Computed values

| Compound | Symmetry | System | expt. | Functional | Remark | Result |
|---|---|---|---|---|---|---|
| IrNaO6Rb2 | Fm-3m, #225 | - | - | DFT (LDA) | doubtful: the gap is so narrow that the bands may be inverted | CBM effective mass 0.81 m_e |
| ordered Na0.5Li0.5AuPbTe2 | P2, #3 | -3% uniaxial strain along [100] | - | DFT (PBEsol) | - | ΔE vs. the undeformed cell 2.153 meV atom⁻¹; tension-positive uniaxial stress -0.757 GPa |
| S2Sb2Te | R-3m, #166 | -0.75% biaxial strain in the (0001) plane | - | HSE06+D3(BJ) | - | calculated lowest direct band-gap energy E_dir 1.281 eV |
| B1 zirconium mononitride | - | -1.5% biaxial strain in the (111) plane | unstrained ZrN (Fm-3m): volume 11.99 Å³/atom (diffraction) | DFT (LDA) | - | cell volume per atom 11.4 Å3/atom |
| α-quartz SiO2 | P3221 | +1.5% uniaxial strain along [0001], other dimensions held | - | DFT (r2SCAN) | - | average nearest-neighbor distance 1.613 angstrom; minimum distance from Si to its nearest neighbors 1.613 angstrom; distance from Si to its farthest first-shell neighbor 1.617 angstrom |
| Ba2ScO3 | Immm | - | - | DFT (r2SCAN) | - | minimum optical phonon frequency ω_min at the Γ point (imaginary modes negative) 84.53 cm^-1 |
| Cd3S2Se | Cmc21, #36 | - | - | SevenNet-l3i5 (machine-learned potential) | - | enthalpy of formation -0.64 eV atom⁻¹ |
| LaMg2O2Sc3Zr2 | Fmmm, #69 | - | - | MACE-MPA-0 (machine-learned potential) | - | Debye temperature from elastic wave velocities 411.6 K |
| Ag5Cu3 | P4/mmm, #123 | - | - | PET-OMAD-S (machine-learned potential) | without LO-TO splitting | highest-frequency Γ mode without LO–TO splitting 209 cm^-1 |
| Cu2In2YZr | P-6m2, #187 | - | - | DFT (r2SCAN) | - | cell volume per atom 20.4 Å3/atom |
| RbKHgP | P63mc | - | - | hybrid DFT (HSE06) | - | calculated energy band gap 0.00 eV |
| BaCs2Mg2S4 | C2/m, #12 | - | - | r²SCAN+D3(BJ)-ATM | - | cell volume per atom 31.1 Å3/atom |
| C2CsInS6 | R-3, #148 | - | - | DFT (r2SCAN) | without LO-TO splitting | highest-frequency Γ mode without LO–TO splitting 903 cm^-1 |
| CaCu2GaSi | I4mm | - | - | DFT (PBEsol) | without LO-TO splitting | highest-frequency Γ mode without LO–TO splitting 328 cm^-1 |
| Ge2N2O | Imm2 | +1.6% biaxial strain in the (001) plane, other dimensions held | - | MACE-MPA-0+D3(BJ) (machine-learned potential) | - | ΔE vs. the undeformed cell 4.965 meV atom⁻¹; mean in-plane stress σ_∥ (positive = tensile) 3.514 GPa |
| NaO2F2 | C2/m | - | - | DFT (PBEsol) | - | mean bond length between the Na site and its 6 nearest neighbours 2.318 angstrom |